| Formula | Space group | Method | Volume [Å³/atom] | measured |
|---|---|---|---|---|
| rock-salt YS | Fm-3m | GGA-PBEsol | 20.3 | volume = 20.65 Å³/atom (diffraction) |